[HSE06@PBE] YGa3N4 (space group Pm): computed band gap = 2.31 eV
[HSEsol] α-caustic soda (space group Cmcm): computed band gap = 4.41 eV
[mBJ] Na6AsPO8 (space group P23): computed band gap = 7.12 eV
[HSE06@PBE] tricalcium tungstate (space group R-3), biaxial ε_∥ = -1%, (0001) plane: computed band gap = 5.26 eV; vs measured: unstrained Ca3WO6 (P21/c): band gap = 3.6 eV (powder, diffuse reflectance)
[LDA] Sc4Se3Te3 (space group Cm): computed band gap = 0.00 eV
[PBEsol] Zr2TiGeO8 (space group Cm), -3.6% biaxial strain in the (010) plane, other dimensions held: computed band gap = 3.14 eV
[GW (G0W0 from PBE)] HgBr2 (space group P42/nmc): computed band gap = 2.38 eV; vs measured: HgBr2 (Cmc21): band gap = 3.6 eV
[PBE] Al6P4SbAs (space group Cm): computed band gap = 1.11 eV
[PBEsol] AuAgZn6 (space group R-3m), pressure: 2.5 GPa: computed band gap = 0.00 eV
[LDA] BiTaSe4 (space group P-6m2), -3% biaxial strain in the (0001) plane: computed band gap = 0.00 eV
[HSE06] Ba2LaNbO6 (space group C2/m): computed band gap = 4.63 eV
[revPBE] K2NiF4-type Sr2ZrO4: computed band gap = 3.28 eV
[HSE06@PBE] Cd4SeTe3 (space group P3m1), biaxial ε_∥ = -1%, (0001) plane: computed band gap = 1.00 eV
[HSE06@PBE] WMoS4 (space group P-6m2): computed band gap = 1.45 eV; vs measured: WMoS4 (alloy, P63/mmc): band gap = 1.4 eV (photoluminescence at ambient conditions)
[HSE06+D3(BJ)] Zn2SSe (space group P3m1): computed band gap = 2.71 eV
[HSE06@PBE] beta-stannous sulfide (space group Cmcm), uniaxially strained by -1.2% along [001]: computed band gap = 0.51 eV; vs measured: unstrained SnS (herzenbergite, Pnma): band gap = 1.1 eV (indirect)
[r2SCAN] WMoO6 (space group Pc), +2.4% shear strain between [001] and [010]: computed band gap = 2.00 eV
[RPBE] 2H-carborundum (space group P63mc): computed band gap = 2.32 eV; vs measured: band gap = 3.3 eV (2H, indirect)
[LDA] CoNiSi2 (space group Pmn21): computed band gap = 0.00 eV
[HSE06] lanthanum scandium oxide (space group P3m1), constrained to the LaLuO3 lattice: computed band gap = 4.98 eV; vs measured: unstrained LaScO3 (Pnma): band gap = 6.0 eV (onset of optical conductivity)
[WC] tetragonal potassium antimony hexafluoride (space group P42/mcm): computed band gap = 4.45 eV
[PBE] AuCu2AsSe4 (space group P-42m): computed band gap = 0.00 eV
[PBE+D3] MgCd4ZnTe6 (space group Cm): computed band gap = 0.92 eV
[LDA] Sc2CS (space group R3m), on the lattice of Ga2CS: computed band gap = 0.46 eV
[PBEsol] potassium tetrafluorochlorate(III) (space group I4/mcm): computed band gap = 3.46 eV
[HSE06@PBE] CdZnSSe (space group Pmm2), +1.6% biaxial strain in the (001) plane, other dimensions held: computed band gap = 1.67 eV; vs measured: Cd0.5Zn0.5S0.5Se0.5 (wurtzite, P63mc): band gap = 2.43 eV (film, 300 K, optical transmission)
[LDA] Pb3ZrTi2O9 (space group Pm), biaxial ε_∥ = +2%, (010) plane: computed band gap = 2.00 eV
[PBE0@PBE] WS2 (space group P63/mmc), +2.4% biaxial strain in the (0001) plane: computed band gap = 1.92 eV; vs measured: WS2 (layered van der Waals crystal, P63/mmc): band gap = 1.4 eV (300 K, ionic liquid-gated ambipolar transistor transfer curves)
[GLLB-SC] Ga3AlO6 (space group R3): computed band gap = 5.26 eV; vs measured: Al0.5Ga1.5O3 (alloy, monoclinic beta, C2/m): band gap = 5.15 eV (film, XPS energy loss onset)
[GW (G0W0 from PBE)] rock-salt CaTe (space group Fm-3m), +2% uniaxial strain along [001]: computed band gap = 2.79 eV; vs measured: unstrained CaTe (Fm-3m): optical gap = 4.1 eV
[r2SCAN] Cd6PAs3 (space group R-3m): computed band gap = 0.00 eV
[HSE06] Al2SeS (space group P3m1), biaxial ε_∥ = +1.6%, (0001) plane: computed band gap = 1.90 eV